At the HSE06 level, H substituting for O (site 3 of 4) in SrB4O7 (Pmn21) (1 in 28) shows a theoretical largest spacing between adjacent energy levels near the Fermi level of 4.326 eV, a theoretical E_LUMO − E_HOMO of 2.714 eV, a net spin magnetisation per cell of 1 μB and a maximum site-projected spin moment of 0.181 μB. When undoped SrB4O7 (orthorhombic Pmn21) is measured, the optical gap is 10.33 eV (optical absorption edge).
At the HSEsol level, Sr3GeO5 (No. 140) shows a theoretical largest spacing between adjacent energy levels near the Fermi level of 4.467 eV and a theoretical E_LUMO − E_HOMO of 4.467 eV.
At the HSE06 level, the neutral Vac_N defect (site 1 of 2) in Ga4N3P (No. 121) (periodic cell with 32 atoms) shows a theoretical largest spacing between adjacent energy levels near the Fermi level of 1.552 eV and a theoretical E_LUMO − E_HOMO of 0.000 eV.
According to PBEsol, Se substituting for Be in BeO (P42/mnm) (12.5% Se) has a theoretical largest spacing between adjacent energy levels near the Fermi level of 1.139 eV and a theoretical E_LUMO − E_HOMO of 1.139 eV. Experiment gives undoped BeO (P63mc) a band gap of 10.6 eV.
At the HSE06 level, the Se_As defect (site 1 of 2) in Al5As2Sb3 (No. 8) (1/6 substitution) shows a theoretical largest spacing between adjacent energy levels near the Fermi level of 1.611 eV and a theoretical E_LUMO − E_HOMO of 0.000 eV.
According to HSE06, the Se_Cl defect (site 1 of 3) in Cs2Sn2Cl5I (No. 38) (1/20 substitution) (remark: doubtful) has a theoretical largest spacing between adjacent energy levels near the Fermi level of 1.365 eV.
At the HSE06 level, a neutral K interstitial in KLuW2O8 (C2/c) (24-atom cell) (remark: doubtful: the run may have ended in a false, metastable or unconverged electronic or spin state) shows a theoretical largest spacing between adjacent energy levels near the Fermi level of 4.029 eV and a theoretical E_LUMO − E_HOMO of 0.000 eV.
According to SCAN+rVV10, the neutral Cu_i defect in RaGa2SiSe6 (No. 1) (periodic cell with 30 atoms) has a theoretical largest spacing between adjacent energy levels near the Fermi level of 1.665 eV and a theoretical E_LUMO − E_HOMO of 0.000 eV.